Calculations on ScGe₂TaO₆ (#225) with PBEsol yield an atomic volume of 12.7 Å³ per atom.
Experiment gives ZrSiO4 (I41/amd) at ambient pressure a volume of 10.90 Å³/atom (diffraction). Calculations on ZrSiO₄ (zirconium(IV) silicate) (#5) (at 4 GPa) with PET-OMat-S (machine-learned potential) yield an atomic volume of 14.4 Å³ per atom.